- CrB-type strontium monosilicide: r2SCAN mean atomic volume 27.7 Å^3/atom [experiment: volume 27.64 Å³/atom (diffraction)]
- trigonal GaAlNP (space group P3m1): PET-OMat-S (machine-learned potential) VRH shear modulus G 51.50 GPa, Young's modulus (Voigt–Reuss–Hill average) 131.8 GPa, C11 158.5 GPa, C12 55.71 GPa, C13 64.41 GPa, C33 227.6 GPa
- orthorhombic Fe2Ga (space group Cmmm): PBEsol mean atomic volume 11.8 Å^3/atom
- HfV (space group P-6m2), at 20 GPa: PBEsol density of electronic states g(E) within roughly 0.2 eV on either side of the Fermi level 1.708 states/eV per atom, mean Fermi velocity ⟨vF⟩ 2.335 10⁵ m/s, maximum site-projected spin moment 0.000 Bohr magnetons
- gallium monosulfide (GaS), 2D sheet, biaxial in-plane strain ε = +1.2%: PBE average distance from each atom to its closest neighbor 2.375 Å, z_max − z_min of the atomic positions 4.588 Å, distance from sulfur to the closest atom in its first coordination shell 2.375 Å, largest S–ligand distance in the first coordination shell 2.375 Å
- trigonal CSi5 (space group P3m1): PBEsol K0 102 GPa
- hexagonal close-packed aluminium: PBEsol ΘD (elastic) 382.0 K [experiment: Al (Fm-3m): Debye temperature 395 K (from electrical resistivity)]
- rhombohedral MgZn4S5 (space group R3m): PBE+D3(BJ) hole effective mass (harmonic mean over directions) 0.472 m_0
- tetragonal Sr2CuO2Br2 (space group I4/mmm), [001] axis strained uniaxially by +1.5%: PBE+D3(BJ) density of electronic states g(E) within roughly 0.2 eV on either side of the Fermi level 0.126 states/eV per atom, strain energy Es 0.054 meV atom⁻¹
- orthorhombic Al4PAs2Sb (space group Pmm2), [001] axis strained uniaxially by +1%: HSE06@PBE calculated minimum direct band gap 1.628 eV
- orthorhombic SrCaRu2O6 (space group Imm2), [100] axis strained uniaxially by +1%: SevenNet-l3i5 (machine-learned potential) mean atomic volume 12.3 Å^3/atom
- monoclinic As4SSe3I4 (space group Pm), keeping the Sb4SSe3I4 lattice: LDA calculated band-gap energy 0.87 eV
- hexagonal Re3Co3Pt2 (space group P-6m2): revTPSS (remark: doubtful: it includes the strain energy of another functional's geometry) E_form 0.00 eV/atom
- cubic caesium (Cs) (space group Im-3m), [001] axis strained uniaxially by -2.4%: PBEsol mean atomic volume 108.4 Å^3/atom [experiment: unstrained Cs (Im-3m): volume 111.66 Å³/atom (78 K, diffraction)]
- zinc-blende indium monophosphide (space group F-43m), [001] axis strained uniaxially by +1.6%: PBE+D3(BJ) strain energy Es 1.133 meV atom⁻¹, tension-positive uniaxial stress 0.907 GPa
- Sc2InGaO6 (space group Cm), +2.4% biaxial strain in the (001) plane, other dimensions held: PBEsol strain energy Es 13.46 meV atom⁻¹, avg. in-plane stress (+ = tension) 7.270 GPa
- Cu3Au-type TiPt3, +2.4% biaxial strain parallel to (001), zero out-of-plane strain: r2SCAN calculated band-gap energy 0.00 eV
- hexagonal boron monophosphide (BP) (space group P-6m2): rev-vdW-DF2 mean atomic volume 15.9 Å^3/atom [experiment: BP (F-43m): volume 11.68 Å³/atom (diffraction)]
- rhombohedral sodium bismuth disulfide (NaBiS2) (space group R-3m), +0.8% equibiaxial strain in (0001): PBE electron band mass 0.25 m_0
- orthorhombic La2TiO5, +2% equibiaxial strain in (001): PBEsol hole effective mass (harmonic mean over directions) 2.567 m_0, strain energy Es 6.192 meV atom⁻¹, avg. in-plane stress (+ = tension) 3.311 GPa
- Tl3BrI2 (space group P4/mmm): HSE06@PBE calculated band-gap energy 1.95 eV
- orthorhombic W3GeSi5 (space group Imm2): PET-MAD-S 1.6 (machine-learned potential) VRH shear modulus G 167.4 GPa, Young's modulus (Voigt–Reuss–Hill average) 391.5 GPa
- trigonal SnSiGe2 (space group P3m1), P3m1 atomic arrangement with 33% mixed pairs: SevenNet-0 (machine-learned potential) total energy minus that of the P3m1 configuration in which 17% of pairs are unlike 1.998 meV atom⁻¹
- Ta3NbO10 (space group Pm): PBE mean atomic volume 14.2 Å^3/atom